Computed values

GGA-PBE predicts that NaLa(CO3)2 [#26] has a density ρ of 3.16 g/cm3 and a cohesion energy of 6.10 eV/atom.

r2SCAN+rVV10 predicts that Cs2WCl6 [#139] has a maximum local magnetic moment of 1.17 μB, a magnetisation μ0M of 0.00 T and a magnetic energy difference ΔE = E_other − EFM (lowest-energy other order) of -7 meV per magnetic atom.

PBEsol+DMFT at 600 K with a fixed double counting predicts that MnTi3O6 [#1] (double counting: fixed, kelvin: 600) has a magnetic-ion share of the DMFT DOS at the gap edge where that share is smaller (0 if gapless or if a wide band sets the gap) of 0.0 %.

HSEsol predicts that Li2GaAlSe4 [#82] has an enthalpy of formation of -1.14 eV/atom.

r²SCAN gives Sr2MnOsO6 [C2/m] a magnetic moment per atom of 0.10 μB/atom.

r2SCAN+U fit to orders, Monte Carlo gives hexagonal RbNiF3 [P63/mmc] (transition: Curie) a Curie temperature TC by total-energy mapping of 106 K. Experiment gives RbNiF3 (P63/mmc) a Curie temperature of 139 K (6H, ferrimagnetic ordering, magnetic measurements).

r²SCAN gives CaEu2H6 [P-6] a magnetic moment per atom of 1.56 μB/atom.

r2SCAN with independent particles and G0W0's gap predicts that Rb2Li2SnO4 [#2] (gap: G0W0, wavelength: 589, thickness: 500) has a polarization-dependent absorption edge shift of 0.26 eV, an absorption coefficient at 589 nm of 0.00 per μm, an independent-particle electronic dielectric constant of 2.72 and an Abbe number (νd) of 46.1.

r²SCAN gives Mg(BF4)2 [#4] a r2SCAN high-frequency relative permittivity of 1.70.

r²SCAN gives CuNiO(PO4) [#12] a magnetic moment per atom of 0.00 μB/atom.

r²SCAN predicts that CaCu2O3 [#59] has a maximum local magnetic moment of 0.51 μB, a magnetisation μ0M of 0.00 T and a magnetic energy difference ΔE = E_other − EFM (lowest-energy other order) of -115 meV per magnetic atom. When it is measured, the ordered moment is 0.2 μB (for Cu).

r²SCAN gives LaCr2Si2C [#123] an average volume per atom of 15.0 Å³ per atom.

r²SCAN predicts that LuGaO3 [#161] has an average volume per atom of 11.2 Å³ per atom.

r2SCANh predicts that AgBSeS [#24] has an enthalpy of formation of -0.26 eV/atom.

HSE06 gives Sb(AsF6)F2 [#1] a computed energy gap of 6.08 eV.

HSE06 gives Ba4O3I2 [#72] a computed energy gap of 4.09 eV.